perovskite potassium cobalt trifluoride (space group Pm-3m) by LDA => volume 12.2 Å³/atom; vs lab value: volume = 13.49 Å³/atom (diffraction)
bismuthinite (Bi2S3) (space group Pnma) by HSE06 (remark: without LO-TO splitting) => top optical phonon 314 cm-1
pyrite-type zinc disulfide by LAK => calculated band gap 2.20 eV; vs lab value: band gap = 2.7 eV
cubic Laves phase GdFe2 by vdW-DF2 => spin moment of Gd 7.33 μB, spin moment of Fe 2.18 μB
zinc-blende cuprous chloride by r2SCAN+D3 => elastic constant C33 66.9 GPa, elastic constant C44 12.0 GPa, elastic constant C66 12.0 GPa; vs lab value: C44 = 15.35 GPa (sphalerite)
double perovskite Ba2CoWO6 by BLYP (remark: in its own antiferromagnetic order) => net moment 0.00 μB/atom; vs lab value: saturation moment per atom = 0.21 μB (in a saturating field, 1.6 K, pulsed-field magnetization)
wurtzite-derived Zn2PN3 by r2SCAN+D4 => energy of formation -0.61 eV/atom
NaH3Se2O6 (sodium trihydrogen selenite) (space group P21/c), on the r2SCAN structure by HSE06 => calculated band gap 5.80 eV; vs lab value: optical gap = 4.95 eV (α, single crystal, 293 K, optical absorption edge)
Ti2AlC MAX phase (space group P63/mmc) by PBE => bulk modulus 137 GPa; vs lab value: bulk modulus = 144 GPa (polycrystal, ultrasonic speeds of sound)
CsInTe2 (space group C2/c) by r2SCAN+D4 => calculated least direct gap 1.91 eV
TmZn (space group Pm-3m) by r2SCANh => volume 21.4 Å³/atom; vs lab value: volume = 21.70 Å³/atom (diffraction)
NiPS3 (space group C2/m) by vdW-DF2 => spin moment of Ni 1.25 μB; vs lab value: ordered moment = 1.05 μB (monoclinic layered honeycomb, for Ni, quoted from earlier experiment)
WAl4 (space group Cm) by r²SCAN => volume 15.9 Å³/atom
zinc-blende cuprous bromide by PBEsol => volume 21.8 Å³/atom; vs lab value: volume = 23.09 Å³/atom (diffraction)
1T-vanadium diselenide (space group P-3m1) by revPBE+D3 => volume 17.9 Å³/atom
D03 triiron aluminide by AM05 => energy of formation -0.16 eV/atom; vs lab value: formation enthalpy = -78 kJ/mol (assessed experimental data)
C15 TaV2 (space group Fd-3m) by BEEF-vdW => lattice constant a 7.136 Å; vs lab value: a = 7.16 Å (diffraction)
wolframite-type magnesium tungsten oxide by rVV10 => elastic constant C33 274 GPa, elastic constant C44 72.6 GPa, elastic constant C66 41.7 GPa
zinc-blende ZnSe (space group F-43m) by r2SCAN+D4 => bulk modulus 67 GPa; vs lab value: bulk modulus = 62 GPa (zincblende, ultrasonic)
CdCl2-type cobalt dichloride (space group R-3m) by PBEsol => energy of formation -0.60 eV/atom; vs lab value: formation enthalpy = -317.1 kJ/mol, or -1.096 eV/atom (298 K)
1T-titanium ditelluride by r2SCAN+rVV10 => energy of formation -0.83 eV/atom; vs lab value: formation enthalpy = -50.9 kcal/mol
FeB-type YPt (space group Pnma) by r2SCAN+D4 => volume 21.9 Å³/atom
LiF (lithium fluoride) by revPBE => longitudinal speed of sound 6.78 km/s, transverse speed of sound 4.04 km/s, Debye temperature 632 K; vs lab value: longitudinal speed of sound = 7.32 km/s, transverse speed of sound = 4.29 km/s (298 K), Debye temperature = 732 K (calorimetric, low-temperature limit)
Cu2MnIn (space group Fm-3m) by RPBE => spin moment of Mn 3.78 μB
HfAg (space group P4/nmm) by r2SCAN+D4 => volume 19.2 Å³/atom
MnPS3 (manganese phosphorus trisulfide) (space group C2/m) by rVV10 => calculated least direct gap 1.13 eV; vs lab value: band gap = 2.94 eV (layered MPS3 structure, 5 K, optical)
ThCr2Si2-type BaPd2As2 (space group I4/mmm) by optB86b-vdW => energy of formation -0.78 eV/atom
hexagonal tantalum diboride by MS2 => volume 9.0 Å³/atom; vs lab value: volume = 8.98 Å³/atom (diffraction)
Gd4GaSbS9 (space group Aea2) by PBEsol => volume 21.5 Å³/atom; vs lab value: volume = 22.16 Å³/atom (293 K, diffraction)
Heusler Co2FeGe by revPBE+D3 => spin moment of Co 1.39 μB, spin moment of Fe 2.83 μB; vs lab value: ordered moment = 2.56 μB (for Fe, 5 K, powder neutron diffraction)
K2EuGeSe5 (space group P21/c) by LDA => energy of formation -1.06 eV/atom
K2Mn(SO4)2·2H2O (space group P-1) by r²SCAN => lattice constant a 6.538 Å, lattice constant b 7.307 Å, lattice constant c 10.673 Å, cell angle α 72.73 degrees, cell angle β 74.03 degrees, cell angle γ 69.87 degrees